First-principles data

1. V2W3 (C2/m), +2.4% uniaxial strain along [001]: PET-MAD-S 1.6 (machine-learned potential) energy relative to the unstrained cell 6.858 meV/atom, uniaxial stress, positive in tension 5.956 GPa
2. intermetallic Nb₂CoCu (Pm): DFT-PBEsol mean distance from the Nb site to its 7 nearest neighbours 2.647 Å
3. intermetallic Pt₃Cd₃Sn₂ (Pm), (001) in-plane biaxial strain of -2%: MACE-MPA-0 (machine-learned potential) energy relative to the unstrained cell 4.381 meV/atom, mean in-plane stress, positive in tension -1.725 GPa
4. intermetallic TaW₂Mo (P2/m), uniaxial [010] strain of -2%: DFT-PBEsol longest distance from Mo to its first shell of neighbours 2.776 Å, mean transverse strain 0.655 %
5. calcium manganese selenide CaMn₂Se₄ (Fd-3m): DFT-PBE volume 25.3 Å³/atom
6. intermetallic AgCuNiBi (F-43m): PET-OMat-S (machine-learned potential) volume 17.2 Å³/atom
7. ordered CuBr₀.₅I₀.₅ (Pmc2₁): DFT-PBE (remark: doubtful) static dielectric constant 10.8
8. PbGeMoO₆ (P312): DFT-r2SCAN theoretical band gap 0.96 eV
9. SiC (P3m1): GW (G0W0@PBEsol) theoretical band gap 2.59 eV [lab value: SiC (hexagonal, P63mc): band gap = 2.86 eV (single crystal)]
10. Al₃As₂Sb (P3m1), (0001) in-plane biaxial strain of +0.5%: PBE0@PBE theoretical smallest direct gap 1.679 eV
11. WSiC₂ (P3m1), +3% shear deformation between [11-20] and [1-100]: PW91 density of states within about 0.2 eV of the Fermi level 0.381 states/eV per atom
12. Co7Sn4 (P-6m2): DFT-r2SCAN theoretical band gap 0.00 eV
13. magnesium zinc sulfide MgZn₂S₃ (Cc): DFT (LDA) formation energy -1.09 eV/atom
14. barium zirconium tin oxide Ba₃ZrSn₂O₉ (P4/mmm): HSE06@PBE theoretical band gap 3.12 eV
15. ordered SnSe₀.₇₅S₁.₂₅ (Cm): PBE+D3(BJ) theoretical band gap 0.81 eV [lab value: SnSe0.75S1.25 (alloy, P-3m1): optical gap = 1.71 eV (300 K, piezoreflectance)]
16. ruthenium zirconium niobium nitride RuZr₂NbN₄ (Cmmm): PET-MAD-S 1.6 (machine-learned potential) shear modulus (Hill average) 70.29 GPa, Young's modulus (Hill average) 193.0 GPa
17. ordered Hg₀.₅Zn₀.₅S₀.₅Se₀.₅ (R3m): DFT-PBEsol formation energy -0.45 eV/atom
18. ordered PtSe₁.₅Te₀.₅ (P3m1), (0001) in-plane biaxial strain of -2.4%: rev-vdW-DF2 density of states within about 0.2 eV of the Fermi level 0.546 states/eV per atom, energy relative to the unstrained cell 9.907 meV/atom, mean in-plane stress, positive in tension -3.119 GPa
19. perovskite BaSnO₃, uniaxial [001] strain of +1%: DFT (LDA) (remark: doubtful) hole mass (harmonic mean over directions) 0.994 m_e
20. WIrO4 (P-421m): DFT-r2SCAN volume 11.1 Å³/atom
21. intermetallic WFe₂Al (I4/mmm): DFT-HSE06 largest spin moment on one atom 2.426 μB
22. CdSn2ZnO4 (P4mm), at 2 GPa: r2SCAN+D3(BJ) lattice constant a 3.894 Å, lattice constant c 7.609 Å, density 6.898 g/cm³, mean distance to the nearest neighbour 2.129 Å, mean distance from the Cd site to its 4 nearest neighbours 2.220 Å
23. hafnium iron silicide HfFe₆Si₆ (P6/mmm): PET-OMat-S (machine-learned potential) (remark: not the ground state; without LO-TO splitting) highest zone-center phonon 469 cm-1
24. HfZrSi2O8 (P422): DFT-PBE density 6.371 g/cm³, mean distance to the nearest neighbour 1.767 Å, lattice constant a 5.105 Å, lattice constant c 4.539 Å, mean distance from the Si site to its 4 nearest neighbours 1.678 Å
25. ordered Ba₀.₅Sr₀.₅TiO₃ (P4/mmm), ordered, space group P4/mmm, 67% unlike pairs: DFT-PBEsol lattice constant a 3.932 Å, lattice constant c 7.853 Å, density 5.699 g/cm³, mean distance to the nearest neighbour 2.126 Å
26. intermetallic HfCu (Pm-3m): DFT-PBEsol elastic constant C44 48.78 GPa, Poisson's ratio (Hill average) 0.405, longitudinal speed of sound in a polycrystal 3.839 km/s, transverse speed of sound in a polycrystal 1.536 km/s, elastic Debye temperature 204.0 K
27. Sc₂InAl₃Mg₃O₁₂ (Cm), (001) in-plane biaxial strain of +1%: DFT-PBEsol energy relative to the unstrained cell 1.791 meV/atom, mean in-plane stress, positive in tension 2.811 GPa
28. tin molybdenum oxide SnMoO₅ (Amm2), P = 5 GPa: DFT-PBEsol lattice constant a 3.768 Å, lattice constant b 3.754 Å, lattice constant c 13.38 Å, density 5.170 g/cm³, mean distance to the nearest neighbour 1.877 Å, shortest distance from Sn to its first shell of neighbours 1.922 Å
29. Cd3SnSe4 (Cmmm): DFT-PBEsol density of states within about 0.2 eV of the Fermi level 0.157 states/eV per atom
30. beryllium mercury zinc telluride BeHg₂Zn₂Te₅ (R3m): PBEsol+D3(BJ) theoretical band gap 0.20 eV
31. ordered Na₀.₅Li₀.₅AlSe₂ (P4/mmm): PET-OMAD-S (machine-learned potential) lowest optical phonon at the zone centre (negative if imaginary) -75.37 cm⁻¹
32. ZrSeTe (P3m1): optB88-vdW (remark: doubtful: it includes the strain energy of another functional's geometry) formation energy -1.17 eV/atom